Calculated properties

When InN3ScY (Imm2) is calculated with RS-DDH, the computed direct gap Eg,dir is 2.439 eV.

When CdCl2F2Rb2 (I4/mmm) is calculated with PBEsol, the total (electronic + ionic) dielectric constant is 7.2.

When Pd2TaZn4Zr5 (I4/mmm) is calculated with r2SCAN, the mean atomic volume is 18.0 Å³ per atom.

As measured, H4NF (P63mc) at ambient pressure has a volume of 10.17 Å³/atom (diffraction). We ran r2SCAN on H4NF (P63mc) (at 9 GPa) and found that its mean atomic volume is 7.5 Å³ per atom.

When Al4CoCu (R-3m) (with the lattice vectors of PtCuAl4) is calculated with MS0, the average DOS within approximately ±0.2 eV of the Fermi level is 0.494 states/eV per atom.

We ran PBEsol on GdO4Sr (Cm) (remark: doubtful: the cells may be in different spin or electronic states, so their differences needn't come from the stated change) and found that its minimum optical phonon frequency ω_min at the Γ point (imaginary modes negative) is 104.2 cm^-1.

When InIrNb (P-62m) is calculated with PBEsol (remark: without LO-TO splitting), the highest phonon wavenumber at q = 0 (without LO–TO splitting) is 235 cm^-1.

We ran SevenNet-0 (machine-learned potential) on La2CN2O2 (P-3m1) and found that its mean atomic volume is 16.8 Å³ per atom.

We ran HSE12 on Au3RhTa4 (I4/mmm) and found that its mean atomic volume is 16.7 Å³ per atom.

We ran BLYP on Ge2Rh2Sr (I4/mmm) and found that its average DOS within approximately ±0.2 eV of the Fermi level is 0.322 states/eV per atom.

In the lab, BP (phase not stated) shows a static permittivity of 11 (zero frequency). We ran LDA on wurtzite BP (P6_3mc) and found that its total (electronic + ionic) dielectric constant is 9.3.

When ZnHgSeTe (Cm) is calculated with PBEsol, the bulk modulus is 49 GPa.

We ran r2SCAN on Ga2O5SrZn (C2) and found that its total (electronic + ionic) dielectric constant is 14.9.

We ran HISS on As4Ga2Sr3 (C2/c) and found that its mean atomic volume is 26.9 Å³ per atom.

We ran HSE06 on Sc3AlSi2 (Immm) (+3.38% shear strain between [100] and [010]) and found that its minimum optical phonon frequency ω_min at the Γ point (imaginary modes negative) is 154.4 cm^-1.

When As3SSc4 (Cmmm) ((001) biaxial strain, ε = -1%) is calculated with r2SCAN, the longest Sc bond length in the first coordination shell is 2.705 Å and the ε⊥ (normal to the (001) plane) is 0.595 %.

We ran BEEF-vdW on ordered Mg0.5Zn0.5Se0.5Te0.5 (Cc) and found that its directional harmonic mean hole mass ⟨1/mh*⟩⁻¹ is 0.371 m_0 and its mixing energy relative to Zn2SeTe and Mg2SeTe in the I-42d structure is 9.970 meV atom⁻¹.

When In2Se2Te2Zn (C2) is calculated with N12, the E_f is -0.41 eV/atom.

When As2BaCu4 (Cmmm) ((100) biaxial strain, ε = +2.4%) is calculated with PBEsol (remark: without LO-TO splitting), the highest phonon wavenumber at q = 0 (without LO–TO splitting) is 265 cm^-1.

When CoI6Sn2 (C2/m) (with the lattice vectors of CoPb2I6) is calculated with PBEsol+SOC, the computed Eg is 0.00 eV.

We ran HSE12s on La3MgO (Pm-3m) and found that its bulk modulus is 58 GPa.

We ran vdW-DF2 on Cu4HfZn (F-43m) and found that its E_f is -0.10 eV/atom.

When PdSbSr (P-6m2) (+2% strain applied along the [1-100] axis) is calculated with r2SCAN-L, the mean atomic volume is 27.4 Å³ per atom.

When Al2BaS4 (I422) is calculated with PBEsol, the E_f is -1.50 eV/atom.

We ran PBE0+SOC on ordered Ba0.25Sr0.75Te (P4/mmm) and found that its computed direct gap Eg,dir is 2.733 eV.

When Y6Al2C (Fm-3m) is calculated with SevenNet-l3i5 (machine-learned potential), the E_f is -0.37 eV/atom.

When AlAs2B3P2 (P3m1) ((0001) biaxial strain, ε = +1%) is calculated with LDA, the mean atomic volume is 14.3 Å³ per atom.

We ran HISS+SOC on AuSr (R-3m) and found that its computed Eg is 0.00 eV.

Experiment gives TiN (Fm-3m) a volume of 9.51 Å³/atom (diffraction). When rock-salt TiN (Fm-3m) is calculated with HISS, the mean atomic volume is 9.2 Å³ per atom.

When ordered LaZn0.5Cd0.5 (Pmm2) is calculated with PBEsol, the minimum optical phonon frequency ω_min at the Γ point (imaginary modes negative) is 36.98 cm^-1.

When ordered TlAuSe1.5S0.5 (Amm2) is calculated with r2SCAN, the cell parameter a is 3.623 Å, the cell parameter along the b axis is 10.90 Å, the c is 10.99 Å, the crystallographic density Dx is 8.197 g/cm³, the average distance from each atom to its closest neighbor is 2.683 Å and the smallest first-neighbour distance of sulfur is 2.394 Å.

We ran BLYP on Ni2InAuSn2 (P-4m2) and found that its mean atomic volume is 21.0 Å³ per atom.